First-principles data

Li2TaSbO6 (R3, no. 146) was studied in AM05 (remark: doubtful: it includes the strain energy of another functional's geometry), where its formation enthalpy equals -2.13 eV atom⁻¹. Within DFT-PBE, Ca2MgPbGe2 (P-4m2, no. 115) (biaxially strained by -2.4% in the (110) plane) is found to have a volume per atom of 27.9 Å3/atom. GdCoSn4 (Pmma, no. 51) was studied in PBE+U, where its magnetization M equals 1.23 Bohr magnetons per atom. PdCuAuSn (Pmm2, no. 25) (same cell size and shape as PdCuNiSn) was studied in DFT-PBEsol, where its calculated E_gap equals 0.00 eV. TlNbSn2 (P63mc) was studied in PET-MAD-S 1.6 (machine-learned potential) (remark: without LO-TO splitting), where its top zone-centre optical mode equals 199 1/cm. Within DFT-PBEsol, an atomically thin sheet of Ge2PbC3 is found to have a near-Fermi-level density of states (DOS, window half-width ≈ 0.2 eV) of 0.172 states/eV per atom. 1T-hafnium diselenide was studied in PBE+D3(BJ), where its lattice parameter a equals 3.713 Å, its length of lattice vector c equals 6.081 Å, its ρ_calc equals 7.696 g/cc and its mean nearest-neighbour (NN) spacing equals 2.666 Å. Experimentally, HfSe2 (P-3m1) has a = 3.748, c = 6.159 Å (octahedral coordination) and a density of 7.46 g/cm³. Within DFT-PBE, CsKPb2Cl6 (P4/mmm, no. 123) is found to have an electron effective mass of 0.27 m₀. Within DFT-PBE, Zr2TiVSi4 (Pmmm, no. 47) (at 7.5 GPa) is found to have a near-Fermi-level density of states (DOS, window half-width ≈ 0.2 eV) of 0.513 states/eV per atom. BiMn5Co2O12 (C2/m, no. 12) was studied in DFT (r2SCAN), where its magnetization M equals 1.20 Bohr magnetons per atom. nickel(II) oxide (NiO) (R-3m, no. 166) (biaxially strained by +1.5% in the (0001) plane) was studied in AM05, where its maximum spin magnetic moment on a single atom equals 1.266 Bohr magnetons. In the lab, unstrained NiO (R-3m) shows an ordered moment of 1.94 μB (for Ni, 2 K, neutron powder diffraction). Ni2VP2O9 (I4cm) was studied in PBE+U, where its magnetization M equals 0.21 Bohr magnetons per atom. LuNbSe4 (P-6m2) (-1% biaxial strain in the (0001) plane) was studied in PBE+rVV10L, where its near-Fermi-level density of states (DOS, window half-width ≈ 0.2 eV) equals 1.013 states/eV per atom. Within WC, Al4P3Sb (Cm, no. 8) (under +1.2% shear between [010] and [001]) is found to have a calculated min. direct gap of 0.676 eV. TiNbRu2 (Fm-3m, no. 225) (at 5 GPa) was studied in DFT-PBEsol, where its volume per atom equals 14.5 Å3/atom. TiNbWN3 (P3m1, no. 156) was studied in DFT-PBEsol, where its near-Fermi-level density of states (DOS, window half-width ≈ 0.2 eV) equals 0.419 states/eV per atom. Within DFT (r2SCAN), Li2N2S3O3 (C2) is found to have a volume per atom of 14.5 Å3/atom. Within r2SCAN+D3(BJ), MgB2Cl8 (P-3m1) (remark: doubtful) is found to have a hole effective mass mh* harmonically averaged over directions of 2.965 m₀. In2AlGaO6 (Cm, no. 8) was studied in MACE-MPA-0 (machine-learned potential), where its formation enthalpy equals -2.05 eV atom⁻¹. Au3In (Cmmm, no. 65) was studied in PBEsol+SOC, where its calculated E_gap equals 0.00 eV. SbBN2 (R3m, no. 160) (biaxially strained by -2.4% in the (0001) plane) was studied in DFT (r2SCAN), where its volume per atom equals 10.2 Å3/atom. Within DFT-PBEsol, YAlN2 (P3m1, no. 156) is found to have a formation enthalpy of -1.40 eV atom⁻¹. Within PBE+D3(BJ), WMoS4 (Pm, no. 6) ((001) biaxial strain, ε∥ = +2.25%, ε⊥ = 0) is found to have a static dielectric constant of 12.7. Within LAK, Sn3SSe5 (R3, no. 146) ((0001) biaxial strain, ε∥ = +1.5%, ε⊥ = 0) is found to have a hole effective mass mh* harmonically averaged over directions of 0.616 m₀.